crystal; space group; case; measured; method; remark; E_vac − E_CBM [eV]
(110)-oriented SnGeSe2 surface; Cmc21; thickness t = 4.2 Å; -; LDA; -; 4.30
W4SSe7; Cm; two-dimensional (2D) nanosheet, 2L; -; SCAN; doubtful; 3.67
(11-20)-oriented MgZn3S2Se2 surface; P3m1; thickness t = 8.0 Å; -; PW91; -; 3.74
InAlN2; -; (11-20) film, about 8 Å thick (on the ordered crystal's own axes); -; r²SCAN; -; 4.07
In3Ga3Se4Te2; Cm; sheet, 1 layer; -; HSE06@PBE; -; 3.76
(110)-oriented zinc-blende SiGe surface; -; slab thickness 5.9 Å, H-passivated; -; r²SCAN; -; 3.06
HgZnTe2; R3m; (11-20) surface, 4.4 Å film; -; LDA; -; 3.51
(010)-oriented In2GaAlAs4 surface; Cm; thickness t = 8.3 Å; -; PBE; -; 3.78
(11-20)-oriented hexagonal yttrium(III) oxide surface; P-3m1; thickness t = 7.3 Å; Y2O3 (Ia-3): electron affinity = 1.84 eV; PBE; -; 1.64
Bi2Sb4Te9; C2/m; sheet, 1 layer; -; LDA; -; 4.51
(100)-oriented Li2Sr2CTe surface; Pmn21; thickness t = 4.1 Å; -; LDA; -; 2.39
(11-20)-oriented Cd5S3SeTe surface; R3m; thickness t = 4.2 Å; -; PBEsol; -; 3.76
Sn2S3Se; C2/m; two-dimensional (2D) nanosheet, 1L; -; rev-vdW-DF2; -; 5.51
Cr4SO3Br4; -; sheet; -; PBEsol; doubtful; 5.10
Al2TeSe; R3m; two-dimensional (2D) nanosheet, 3L; -; vdW-DF-cx; doubtful; 3.94
lutetium trifluoride (LuF3); P-3m1; (10-10) surface, thickness t = 10.1 Å; -; PBE; -; 2.20
Bi2Sb4Se3Te6; C2/m; two-dimensional (2D) nanosheet, 1L; -; PBE+D3(BJ); -; 4.29
(001)-oriented rock-salt lead(II) telluride surface; Fm-3m; thickness t = 9.6 Å; PbTe (Fm-3m): electron affinity = 4.6 eV (photoemission); r²SCAN; -; 3.57
(010)-oriented marcasite-type iron diphosphide surface; -; thickness t = 14.1 Å; -; PW91; doubtful; 5.17
GeSb2Te4; R3m; sheet, 1 layer; -; SCAN; doubtful; 4.84
(10-10)-oriented hexagonal InGaO3 surface; -; thickness t = 8.6 Å; -; LDA; -; 5.15
(110)-oriented zinc-blende boron antimonide surface; -; thickness t = 3.7 Å; -; RPBE; -; 3.80
Sc2GeHfO7; Cm; (010) surface, 8.8 Å film; -; r²SCAN; -; 2.55
(0001)-oriented β-trisilicon tetranitride surface; -; thickness t = 4.4 Å; Si3N4 (amorphous): electron affinity = 2.1 eV; PBEsol; -; 4.60